DFT results

Within r2SCAN meta-GGA, the CdNiHf2O7 (101) surface (space group No. 63) (remark: a learned potential puts a cut that couldn't be used 0.13 J/m² lower) is found to have a semilocal ionisation energy of 7.16 eV and a semilocal electron affinity of 6.21 eV.
Within r2SCAN meta-GGA, the TiGe2O6 (310) surface (space group No. 60) is found to have a surface energy of 1.25 J/m2.
Na3AgY4CdF18 (space group No. 143) was studied in r2SCAN meta-GGA, where its formation energy equals -3.71 eV/atom.
Within r2SCAN+rVV10, V3Si5As (space group No. 5) is found to have a formation energy of -0.42 eV/atom.
Within r2SCAN meta-GGA, RbScO2 (space group No. 194) is found to have a computed least direct gap of 4.44 eV.
Mg4PoSe3 (space group No. 187) was studied in r2SCAN+rVV10, where its shear modulus equals 31 GPa and its Young's modulus equals 80 GPa.
Ni4O2(OH)3F (space group No. 10) was studied in r2SCAN+U, where its magnetic moment equals 0.15 μB/atom.
Within r2SCAN meta-GGA, BaAlSi (space group No. 129) is found to have a magnetic moment of 0.16 μB/atom.
Within r2SCAN meta-GGA, the CuSi2N3 (010) surface (space group No. 9) is found to have an ionization potential of 4.67 eV.
Sr2Sc5In3O2 (space group No. 139) was studied in r2SCAN meta-GGA, where its density equals 4.80 g/cm³, its cohesive energy equals 4.48 eV/atom and its states at Fermi level equals 0.088 per eV per atom.
(SF6)(F2) (space group No. 148) was studied in r2SCAN+rVV10, where its hole self-trapping energy equals 0.64 eV, its depth of the self-trapped hole's level equals 1.27 eV and its hole hopping barrier equals 0.21 eV.
Dy2Pt2O7 (space group No. 74) was studied in r2SCAN meta-GGA, where its volume equals 11.9 Å³/atom.
The (321) surface of ZrPb2 (space group I4/mcm) was studied in r2SCAN meta-GGA (remark: perhaps lowered by a distortion), where its surface energy equals 0.82 J/m2.
Measurements on PbVO3 (P4mm) find a volume of 13.53 Å³/atom (300 K, diffraction). Within r2SCAN meta-GGA, tetragonal perovskite PbVO3 is found to have a volume of 13.7 Å³/atom.
Within r2SCAN meta-GGA, NaCuHgHfO4 (space group P2/c) is found to have a volume of 14.7 Å³/atom.
AlGeSe (space group No. 164) was studied in HSE06 hybrid DFT, where its computed least direct gap equals 1.41 eV.
Ac4FeAl3O12 (space group No. 166) was studied in r2SCAN+U, where its volume equals 11.8 Å³/atom.
La2Pb5Sn3 (space group No. 65) was studied in r2SCAN meta-GGA, where its magnetic moment equals 0.00 μB/atom.
Within r2SCAN meta-GGA, Ce2ZrO6 (space group P21/m) is found to have a formation energy of -3.68 eV/atom.
Within r2SCAN meta-GGA, Mn2CoAu (space group No. 129) is found to have a formation energy of -0.22 eV/atom.
BiAl(BO3)2 (space group P63/m) was studied in r2SCAN meta-GGA, where its formation energy equals -2.46 eV/atom.
Within r2SCAN+rVV10, CsHf2Te4 (space group No. 10) is found to have a magnetic moment of 0.00 μB/atom.
Ru4Pt3 (space group No. 139) was studied in r2SCAN meta-GGA, where its formation energy equals -0.03 eV/atom.
LiSnP (space group No. 186) was studied in HSE06 hybrid DFT, where its computed least direct gap equals 1.82 eV.
the Ca9Sc2O12 (010) surface (space group No. 12) was studied in r2SCAN meta-GGA, where its surface energy equals 1.58 J/m2.
the Sc6Cu2O (10-2) surface (space group No. 14) was studied in r2SCAN+rVV10, where its work function equals 3.67 eV.
layered Li2MnO3 was studied in r2SCAN+U (remark: the magnetic order is undecided), where its magnetic moment equals 0.00 μB/atom.
Within r2SCAN meta-GGA, CaAgSF (space group No. 49) is found to have a formation energy of -2.24 eV/atom.
KB3CN2 (space group No. 38) was studied in HSE06 hybrid DFT, where its computed least direct gap equals 1.36 eV.
Within r2SCAN+U, the Ba2CoO4 (001) surface (space group No. 14) (on: anion) is found to have an adsorption energy of H on an anion of -1.57 eV.
Within HSE06 hybrid DFT, Mg4VO5 (space group R-3m) is found to have a computed band gap of 3.19 eV.
the Bi2S3 (111) surface (space group No. 206) was studied in r2SCAN+rVV10, where its surface energy equals 0.42 J/m2.